DFT results

rVV10 gives ZrS2 (space group P63mc) (on the lattice of VS2) (remark: without LO-TO splitting) a highest zone-center phonon frequency of 399 cm-1. In experiments on unstrained ZrS2 (P-3m1), the highest zone-centre phonon is 335 cm⁻¹ (Raman at room temperature).

r2SCAN+rVV10 predicts that TaSnSSe3 (space group P3m1, No. 156) (remark: without LO-TO splitting) has a highest zone-center phonon frequency of 338 cm-1.

HSE06 gives A15 V3Au (space group Pm-3n, No. 223) (remark: without LO-TO splitting) a highest zone-center phonon frequency of 273 cm-1.

PET-MAD-S 1.6 (machine-learned potential) gives ScO2 (space group P-1) (remark: without LO-TO splitting) a highest zone-center phonon frequency of 1033 cm-1.

PET-MAD-S 1.6 (machine-learned potential) gives Rb2InScS4 (rubidium indium scandium sulfide) (space group P-3m1, No. 164) (remark: without LO-TO splitting) a highest zone-center phonon frequency of 351 cm-1.

r2SCAN predicts that SiO2 (space group P6_322, No. 182) (+2.25% shear strain between [11-20] and [1-100]) (remark: without LO-TO splitting) has a highest zone-center phonon frequency of 1270 cm-1. Experiment gives unstrained SiO2 (rutile (stishovite), P42/mnm) a highest zone-centre phonon of 967 cm⁻¹ (Raman scattering).

LDA gives Cs2AgAuTe2 (cesium silver gold telluride) (space group P-6m2, No. 187) (remark: without LO-TO splitting) a highest zone-center phonon frequency of 154 cm-1.

HSE06 gives KNa4Cl5 (space group R-3m) (remark: without LO-TO splitting) a highest zone-center phonon frequency of 237 cm-1.

PET-OMat-S (machine-learned potential) gives Ge4SSeTe2 (space group R3m, No. 160) (remark: without LO-TO splitting) a highest zone-center phonon frequency of 230 cm-1.

PBEsol gives Ga3AlN2P2 (space group P3m1) (remark: doubtful: differences from other cells or methods may come from unequal k-meshes, smearings or other settings; without LO-TO splitting) a highest zone-center phonon frequency of 602 cm-1.

MACE-MPA-0 (machine-learned potential) gives intermetallic Na2Pd3 (space group Immm, No. 71) (remark: without LO-TO splitting) a highest zone-center phonon frequency of 220 cm-1.

MACE-MPA-0+D3(BJ) (machine-learned potential) gives LiMgGaO3 (lithium magnesium gallium oxide) (space group Imm2, No. 44) (remark: without LO-TO splitting) a highest zone-center phonon frequency of 573 cm-1.